Simulation summary

Compound  Space group  Functional  Remark  Result  expt.
tetragonal AlZn2CuTe4  I-42m  r²SCAN  -  mass per unit volume 5.43 g/cm^3; energy relative to competing phases 0 meV per atom; cohesive energy (E_coh) 2.94 eV/atom  -
hexagonal GaNiZr  P-62m  r²SCAN  -  second-largest principal plasma energy ħω_p as a fraction of the largest 0.19; solar absorptivity of a planar surface 45 %; light transmittance τ_v of a layer of thickness 10 nm under daylight illumination 16 %; LSPR quality factor −ε′/ε″ (λ = 633 nm) 0.00; spectral reflectance at 633 nm 57 %; ΔR between polarizations at 633 nm 9 points  -
CsCl-type FeTi  -  r²SCAN  -  ΔH_f -0.23 eV/atom  formation enthalpy -45 kJ/mol (298 K, solution calorimetry in liquid Al)
double perovskite strontium aluminum tantalate  Fm-3m  r²SCAN  -  calculated Kane energy at the minimum direct band gap 0.00 eV  -
tetragonal Ti2Na2As2O  I4/mmm  r²SCAN  -  ΔH_f -1.44 eV/atom  -
orthorhombic In9Rh4Sc11  Cmmm  r2SCAN+rVV10  -  ΔH_f -0.76 eV/atom  -
monoclinic HgCu2GeTe3S  Cm  r2SCAN+rVV10  without scattering by electrons  lattice thermal conductivity κ_a at 300 K from r2SCAN BTE calculations 1.93 W m⁻¹ K⁻¹; component of the lattice thermal conductivity tensor along b at 300 K (DFT-r2SCAN, BTE) 1.86 W m⁻¹ K⁻¹; lattice thermal conductivity along the c axis at 300 K (BTE, r2SCAN) 1.70 W m⁻¹ K⁻¹; direction-averaged phonon thermal conductivity of the isotopically pure crystal at 300 K from the Boltzmann transport equation with r2SCAN 1.80 W m⁻¹ K⁻¹; r2SCAN Boltzmann-transport lattice thermal conductivity κ_l along the best-conducting direction at 300 K 1.93 W m⁻¹ K⁻¹  -
monoclinic yttrium oxyorthogermanate  C2/c  r2SCAN+rVV10  -  G-modulus 54 GPa; tensile modulus 132 GPa  -